Calculated properties

Task: estimate the r²SCAN, of the electrons alone, at long wavelengths result for K2Na2Se3S3 [P1].
Answer: birefringence 0.690 and refractive index 2.239

Task: estimate the PBEsol result for Ta₂Ni₃P₃ [Amm2].
Answer: volume 13.5 Å³/atom

Q: What does PBEsol give for LiCaLaIr₃ [R3m]?
A: The net moment is 0.00 μB/atom.

In experiments on LiGaO2 (Pna21), the volume is 10.75 Å³/atom (diffraction).
Q: What does r²SCAN+rVV10 give for LiGaO₂ [Pna2₁]?
A: The volume is 10.6 Å³/atom.